DFT results

Within DFT-r2SCAN, Ca2ZrPd9 (P4/mmm) is found to have a density of states within about 0.4 eV of the Fermi level of 0.584 states/eV per atom. Sn substituting for Ga in CrPt6Ga (P4/mmm) (1 in 4) was studied in DFT-PBEsol, where its substitution energy equals 0.39 eV. A Na atom occupying a Sr lattice site (NaSr) (site 1 of 2) in BaSr2Cu intermetallic (#160) (1 in every 14 substituted) was studied in DFT-HSE06, where its substitution energy equals 0.54 eV. Within r2SCAN+rVV10, a neutral Pt-on-Ni antisite defect (PtNi) (next to 1 Ge and 5 Si) in PtNi5GeSi5 (#6) (24-atom host supercell) is found to have a density of states within about 0.4 eV of the Fermi level of 0.248 states/eV per atom. Ba6PtNi intermetallic (#163) was studied in PET-OMat-S (machine-learned potential), where its bulk modulus equals 13 GPa. Within DFT-r2SCAN, neutral interstitial S (S_i) in Pb4SnS4Se (#8) (30-atom cell, μi = μi(pure element)) is found to have a formation energy of 1.30 eV. Experimentally, GeO2 (phase not stated) has a formation enthalpy of -580 kJ/mol (298 K). GeO2 (#72) was studied in MACE-MPA-0 (machine-learned potential), where its formation energy equals -1.76 eV per atom. A (010)-oriented surface of Ba2GeBi2 (#12) (t_film = 9.2 Å) was studied in DFT-PBEsol, where its surface energy equals 0.54 J/m². Within DFT-PBEsol, a (010)-oriented surface of Ga2AlP3 (gallium aluminum phosphide) (#9) (t_film = 17.3 Å) is found to have an ionization energy of 5.42 eV. A neutral P vacancy (VP) (next to 4 Ga) in ordered Ga0.75Al0.25P (#24) (32-atom cell, μi = μi(pure element)) was studied in MACE-MPA-0 (machine-learned potential), where its formation energy equals 2.66 eV. Within DFT-r2SCAN, ZrV3Mo2N6 (zirconium vanadium molybdenum nitride) (#156) is found to have a formation energy of -0.96 eV per atom. A (0001)-oriented surface of MgGa2 intermetallic (#194) (t_film = 3.4 Å) was studied in HISS, where its work function equals 4.23 eV. A (010)-oriented surface of GaAlAsSb (#26) (t_film = 14.4 Å) was studied in PET-OMAD-S (machine-learned potential), where its surface energy equals 0.47 J/m². Within DFT-PBEsol, a (100)-oriented surface of LaRh2Si2 (lanthanum rhodium silicide) (#139) (t_film = 6.1 Å) is found to have a work function of 3.95 eV. A (110)-oriented surface of Mg2ScZn intermetallic (#99) (t_film = 17.8 Å) was studied in r2SCAN-L, where its density of states within about 0.2 eV of the Fermi level equals 0.715 states/eV per atom. The (100) surface of YIr2GaSi (P4/nmm) (6.1 Å film) was studied in DFT-HSE06, where its work function equals 4.28 eV. Within TASK, a 2D form of Sc2Se3 (scandium selenide) (#166) (2-layer-thick film) is found to have an ionization energy of 6.87 eV. Within DFT-HSE06, Sn2GeSiO8 (#44) is found to have an electron effective mass of 0.28 electron masses. Within SCAN+rVV10, a neutral B interstitial in ScPt6Al (P4/mmm) (32-atom cell) is found to have a density of states within about 0.4 eV of the Fermi level of 0.450 states/eV per atom. A (001)-oriented surface of layered perovskite K2NiF4 (t_film = 13.0 Å) was studied in DFT-r2SCAN (remark: not the ground state), where its magnetic moment equals 0.29 μB per atom. Within DFT-HSE06, neutral H in an interstitial position (H_i) in MgZrGe2O7 (#5) (33-atom host supercell) is found to have a calculated widest gap near the Fermi level of 3.265 eV, a calculated gap between filled and empty levels of 3.265 eV and a net spin moment of the cell of 1 μB. The (110) surface of ScZrN2 (P4/mmm) (9.0 Å film) was studied in r2SCAN+SOC (remark: doubtful), where its work function equals 1.99 eV. A neutral Y-on-Ru antisite defect (YRu) (site 2 of 2) in Y5Ru2Au intermetallic (#69) (32-atom cell, μi = μi(pure element)) was studied in DFT-r2SCAN, where its formation energy equals 2.72 eV. Measurements on undoped LaSF (P4/nmm) find a band gap of 2.71 eV (powder, diffuse reflectance). Within RS-DDH, a Se atom occupying a F lattice site (SeF) in LaSF (#187) (1 in every 18 substituted) (remark: doubtful: the cells may be in different spin or electronic states, so their differences needn't come from the stated change) is found to have a calculated widest gap near the Fermi level of 1.113 eV. Within DFT-HSE06, a (110)-oriented surface of Ni2AgCuIn8 intermetallic (#89) (t_film = 13.9 Å) (remark: doubtful: it includes the strain energy of another functional's geometry) is found to have a surface energy of 0.63 J/m². Within DFT-r2SCAN, a (010)-oriented surface of Zr2IrZn intermetallic (#11) (t_film = 8.6 Å) is found to have a density of states within about 0.2 eV of the Fermi level of 0.642 states/eV per atom. Within MACE-MPA-0 (machine-learned potential), Pt4Cu5 intermetallic (#139) is found to have a formation energy of -0.10 eV per atom. A (100) film of BaAl2S4 (about 8 Å thick (on the ordered crystal's own axes), with Se for the outermost S) was studied in DFT-HSE06, where its ionization energy equals 6.80 eV. Within HSEsol, a neutral Cu vacancy (VCu) (9-fold site) in Cu2Te (copper telluride) (#12) (24-atom host supercell) is found to have a density of states within about 0.4 eV of the Fermi level of 0.163 states/eV per atom. WCoPt2 intermetallic (#139) was studied in EAM (force field), where its elastic constant C44 equals 85.59 GPa, its Poisson's ratio (Hill average) equals 0.408, its longitudinal speed of sound in a polycrystal equals 4.100 km/s, its transverse speed of sound in a polycrystal equals 1.619 km/s and its elastic Debye temperature equals 223.6 K. A (11-20)-oriented surface of Pd2NiAu intermetallic (#166) (t_film = 5.5 Å) was studied in DFT-HSE06 (remark: doubtful: the cells may be in different spin or electronic states, so their differences needn't come from the stated change), where its density of states within about 0.2 eV of the Fermi level equals 0.291 states/eV per atom, its spin polarisation near the Fermi level equals -23.54 % and its largest spin moment on one atom equals 1.433 μB. Within DFT-PBEsol, a (101)-oriented surface of TiBi2 intermetallic (#140) (t_film = 6.7 Å) is found to have a surface energy of 0.83 J/m².